Y3GaSe4S2 (space group P1)
functional: GGA-PBEsol
cell volume per atom: 24.1 Å³ per atom

Na₆CdSn₂ (space group C2/m, no. 12), -3% biaxial strain in the (100) plane
functional: PET-MAD-S 1.6 (machine-learned potential)
cell volume per atom: 27.6 Å³ per atom

Ti2TaCu6 (space group P6/mmm)
functional: EAM (force field)
cell volume per atom: 13.9 Å³ per atom

Sr2ZrPtO6 (space group I4/m)
functional: WC
cell volume per atom: 13.0 Å³ per atom

Li₇Mg₅Ni₄Ag₂ (space group Cm, no. 8), -1% biaxial strain in the (001) plane
functional: r2SCAN meta-GGA
cell volume per atom: 14.8 Å³ per atom

C12H8AgN5O3 (space group C2)
functional: r2SCAN+D3(BJ)
cell volume per atom: 10.7 Å³ per atom
experiment: volume 11.46 Å³/atom (293 K, diffraction)

In₂Ti₂O₇ (space group C2/m, no. 12), +1% biaxial strain in the (001) plane
functional: vdW-DF
cell volume per atom: 14.8 Å³ per atom

ZnMg5Se4Te2 (space group P3m1)
functional: r2SCAN meta-GGA
cell volume per atom: 27.9 Å³ per atom

ZnNiO2 (space group R3m), spins parallel
functional: GGA-PBEsol
cell volume per atom: 11.4 Å³ per atom

SnGeO₄ (space group I4₁/amd, no. 141)
functional: rigid-ion Morse (force field)
cell volume per atom: 11.7 Å³ per atom

Au8Ba2Bi3Sb (space group Pm)
functional: GGA-PBEsol
cell volume per atom: 24.4 Å³ per atom

Sn₃O₄ (space group P2₁/c, no. 14), +0.75% uniaxial strain along [001]
functional: r2SCAN+rVV10
cell volume per atom: 16.2 Å³ per atom